At the DFT-HSE06 level, GeHfO3 in Pm-3m shows a volume of 13.4 Å^3/atom.

At the DFT (LDA) level, TaP in Cmcm shows a volume of 14.6 Å^3/atom.

At the MACE-MPA-0+D3(BJ) (machine-learned potential) level, C5H4N2S2 in P21/m shows a volume of 12.7 Å^3/atom.

According to DFT-PBEsol, CaRh3Si2 in P6/mmm has a volume of 15.9 Å^3/atom.

At the PBEsol+U level, LiTaO3 in R-3c shows a volume of 10.6 Å^3/atom. Measurements on LiTaO3 (R3c) find a volume of 10.56 Å³/atom (diffraction).

At the DFT-r2SCAN level, RbGaBiH in P3m1 shows a volume of 27.8 Å^3/atom.

According to SevenNet-0 (machine-learned potential), Bi3O in P63/mcm has a volume of 24.0 Å^3/atom.

According to PET-OMat-S (machine-learned potential), Cu2ZnGeS3Te in Aem2 has a volume of 21.1 Å^3/atom.

According to PET-OMAD-S (machine-learned potential), PtSi4 in Ccce has a volume of 15.1 Å^3/atom.

According to DFT-r2SCAN, Sc3GeN in Pm-3m has a volume of 16.4 Å^3/atom.

At the CHGNet 0.3.0 (machine-learned potential) level, Mn3Ni in I4/mmm (pressurized to 2 GPa) shows a volume of 10.9 Å^3/atom.

According to DFT-PBEsol, In7GaAs4Bi4 in Pm (-0.5% uniaxial strain along [010]) has a volume of 32.0 Å^3/atom.

At the OFR2 level, W3GaC2 in P63/mmc (at 8 GPa) shows a volume of 12.0 Å^3/atom.

At the DFT-r2SCAN level, RbYIn2I6 in R3 shows a volume of 48.3 Å^3/atom.

According to rev-vdW-DF2, CdAg2C2O6 in P-3 has a volume of 13.2 Å^3/atom.

At the rev-vdW-DF2 level, ScSCl in Pmmn shows a volume of 22.8 Å^3/atom.

At the DFT-r2SCAN level, ZrPd2Cu in I4/mmm ((110) biaxial strain, ε = -3%) shows a volume of 15.0 Å^3/atom.

At the EAM (force field) level, Co6CuAg in Pmm2 (at 2.5 GPa) shows a volume of 11.9 Å^3/atom.

According to DFT-PBEsol, WCo4Pd4 in Cm has a volume of 12.9 Å^3/atom.

At the DFT-HSE06 level, Nb3WCo2Ge3 in Amm2 (remark: doubtful) shows a volume of 15.1 Å^3/atom.

At the PET-MAD-S 1.6 (machine-learned potential) level, V5PtC2 in Immm shows a volume of 11.4 Å^3/atom.

According to DFT-PBEsol, CaHfN2 in I41/amd has a volume of 12.6 Å^3/atom.

According to BEEF-vdW, NiAs-type TiSb in P63/mmc has a volume of 22.3 Å^3/atom. Experimentally, it has a volume of 22.91 Å³/atom (diffraction).

At the PET-MAD-S 1.6 (machine-learned potential) level, Ba2CuAgSb2 in P-6m2 (uniaxial strain ε = -1% along [11-20]) shows a volume of 30.5 Å^3/atom.

At the DFT-r2SCAN level, Ti2S3 in R-3 (uniaxial strain ε = +3% along [11-20]) shows a volume of 18.0 Å^3/atom.

At the DFT-r2SCAN level, Sr3Ga2As4 in C2/c ((100) biaxial strain, ε = +1.6%) shows a volume of 27.7 Å^3/atom.

According to r²SCAN+rVV10, Sr2Ca2Sb2S in I4/mmm has a volume of 32.7 Å^3/atom.

According to DFT-r2SCAN, ordered PbTe0.5S0.5 in P4/mmm has a volume of 31.1 Å^3/atom.

At the MACE-MPA-0 (machine-learned potential) level, ScCr5 in C2/m shows a volume of 13.1 Å^3/atom.

At the BEEF-vdW level, Au3Cu2 in P-3m1 shows a volume of 17.6 Å^3/atom.

According to r²SCAN+SOC, ScAsTe in P4/nmm has a volume of 22.3 Å^3/atom.

According to MACE-MPA-0 (machine-learned potential), PdPtTe4 in Pca21 has a volume of 25.1 Å^3/atom.